Simulation summary

1. Fe3Ge (space group Pm-3m): optB86b-vdW density of states within about 0.4 eV of the Fermi energy 0.941 states/eV per atom, spin polarization ratio near the Fermi energy -55.65 %, largest atomic spin magnetic moment 2.104 μB; vs experiment: ordered moment 2.2 μB (for Fe, by magnetisation measurements)
2. Chevrel-phase YMo6S8 (space group R-3), neutral S vacancy (next to 3 Mo and 1 Y), 30-atom cell: LDA density of states within about 0.4 eV of the Fermi energy 0.378 states/eV per atom
3. strontium gold phosphide SrAuP (space group P-6m2), calcium substitutional on strontium (Ca_Sr) (site 1 of 2), 1 in 12: r²SCAN+SOC density of states within about 0.4 eV of the Fermi energy 0.166 states/eV per atom
4. MoRu4Al3 intermetallic (space group P4/mmm), neutral aluminum vacancy defect (Vac_Al) (site 1 of 3), 32-atom cell: HSE06 density of states within about 0.4 eV of the Fermi energy 0.364 states/eV per atom
5. Cu2OCl2 (space group Fddd), N substituting for O, 1 in 6: r2SCAN density of states within about 0.4 eV of the Fermi energy 0.633 states/eV per atom
6. Heusler MnCo2Si (space group Fm-3m), Au substituting for Si, 25% Au: LDA density of states within about 0.4 eV of the Fermi energy 0.704 states/eV per atom, spin polarization ratio near the Fermi energy 30.54 %, cell spin magnetic moment 17.52 μB, largest atomic spin magnetic moment 2.839 μB
7. La6GeSe5 (space group C2/m), sulfur substitutional on selenium (S_Se) (site 3 of 3), 1 in 15: PBEsol density of states within about 0.4 eV of the Fermi energy 0.506 states/eV per atom
8. ScRhGa5 intermetallic (space group P4/mmm): OFR2 density of states within about 0.4 eV of the Fermi energy 0.301 states/eV per atom
9. yttrium tantalum nitride YTaN2 (space group Pnma): r2SCAN density of states within about 0.4 eV of the Fermi energy 0.192 states/eV per atom
10. Sr2Cu4GeAs3 (space group P-4m2), neutral As interstitial, 30-atom cell: r2SCAN density of states within about 0.4 eV of the Fermi energy 0.332 states/eV per atom
11. hafnium tantalum nitride HfTa4N4 (space group I4/m): SG4 density of states within about 0.4 eV of the Fermi energy 0.405 states/eV per atom
12. Co3Ni3Cu intermetallic (space group R3m), iron substitutional on cobalt (Fe_Co) (next to 9 Co and 3 Cu), 8.33% Fe: PBEsol density of states within about 0.4 eV of the Fermi energy 1.118 states/eV per atom, spin polarization ratio near the Fermi energy -54.13 %, cell spin magnetic moment 26.44 μB, largest atomic spin magnetic moment 2.458 μB
13. Nb4Al3 intermetallic (space group Cmmm): r²SCAN+SOC density of states within about 0.4 eV of the Fermi energy 0.755 states/eV per atom
14. A15 V3Pt (space group Pm-3n): HSE06 density of states within about 0.4 eV of the Fermi energy 0.790 states/eV per atom
15. VNiGa intermetallic (space group P63/mmc), neutral vanadium on the gallium site, 36-atom cell: r²SCAN+rVV10 (remark: doubtful) density of states within about 0.4 eV of the Fermi energy 0.714 states/eV per atom, spin polarization ratio near the Fermi energy 9.39 %, cell spin magnetic moment 0.432 μB, largest atomic spin magnetic moment 1.621 μB
16. barium ruthenium oxide BaRu2O6 (space group Pbam): vdW-DF-cx density of states within about 0.4 eV of the Fermi energy 0.673 states/eV per atom